Lattice constant c: calculated and measured

Sr7Au3 (P63mc): expt.: 7.161 Å (diffraction) | calculated: r2SCAN 7.237 Å
Ba3B2Ti3O12 (P-62m): expt.: 3.942 Å (diffraction) | calculated: r2SCAN 3.814 Å
NpAu2Si2 (I4/mmm): expt.: 10.221 Å (diffraction) | calculated: PBEsol 10.35 Å
RbMnTe2 (I-4m2): expt.: 15.055 Å (single crystal, single-crystal X-ray diffraction) | calculated: PBEsol 14.18 Å; PBE 14.8 Å
rutile-type MnF2: expt.: 3.31 Å (tetragonal); 3.284 Å (rutile, X-ray diffraction) | calculated: rVV10 3.329 Å; PBE 3.322 Å; LDA 3.216 Å; HSE06 3.31 Å; PBE0 3.31 Å
RbH2PO4 (I-42d): expt.: 7.254 Å (paraelectric tetragonal, 150 K, 5 K above Curie temperature, neutron diffraction) | calculated: LDA 7.048 Å; PBE 7.388 Å; HSE06 7.332 Å; r2SCAN 7.267 Å; PBEsol 7.22 Å
3R-LiTiS2 (R-3m): expt.: 18.075 Å (3-layer polytype, powder) | calculated: PBEsol 18.29 Å; PBE 18.47 Å; r2SCAN 18.38 Å
ZrP2S6 (P42/m): expt.: 9.489 Å (single crystal) | calculated: r2SCAN 9.548 Å; PBE 9.527 Å
FeCoSn (P63/mmc): expt.: 5.195 Å (polycrystal, 295 K, powder X-ray diffraction) | calculated: PBEsol 5.154 Å
Ti5CuSb3 (P63/mcm): expt.: 5.515 Å (Hf5Sn3Cu type) | calculated: r2SCAN 5.477 Å
CuPN2 (I-42d): expt.: 7.616 Å (powder X-ray diffraction) | calculated: HSE06 7.621 Å; PBEsol 7.756 Å; LDA 7.745 Å; r2SCAN 7.671 Å
Ho2SbO2 (I4/mmm): expt.: 13.039 Å (single crystal, 293 K, single-crystal X-ray diffraction) | calculated: PBEsol 13.25 Å
ScAl3C3 (P63/mmc): expt.: 16.776 Å | calculated: PBE 16.78 Å; r2SCAN 16.72 Å; PBEsol 16.64 Å
BaNb7O9 (P4/mmm): expt.: 12.426 Å (X-ray diffraction) | calculated: r2SCAN 12.44 Å
K3CrO8 (I-42m): expt.: 7.632 Å (X-ray diffraction); 7.62 Å (tetragonal); 7.631 Å (powder X-ray diffraction) | calculated: PBEsol 7.562 Å; r2SCAN 7.545 Å
In2Bi (P6/mmm): expt.: 3.29 Å (C32, disordered) | calculated: PBE 3.282 Å